formula & space group & experiment & functional & remark & result \\
\hline
KMoO(PO$_{4}$)Cl & P4/nmm, no. 129 & - & r2SCAN+U & has imaginary modes & frequency of the most unstable phonon mode -29 1/cm; maximum phonon wavenumber 1175 1/cm; frequency of the uppermost LO branch as q → 0 1175 1/cm \\
rock-salt PbSe & Fm-3m & linear thermal expansion coefficient = 19.5 10⁻⁶/K (rock-salt, 300 K), Grüneisen parameter = 1.65 (NaCl type), volume = 28.67 Å³/atom (298 K, diffraction), density = 8.26 g/cm³ (rock salt) & r2SCAN+rVV10 & - & orientation-averaged linear expansion coefficient α(300 K) 20.0 10⁻⁶/K; average Gruneisen parameter at room temperature 2.33; thermal pressure slope α$_{V}$·K$_{T}$ at room temperature 3.3 MPa/K; zero-point volume expansion 0.35 % of volume; equilibrium volume at room temperature 29.49 A^3/atom; density ρ at room temperature 8.06 g/cm3 \\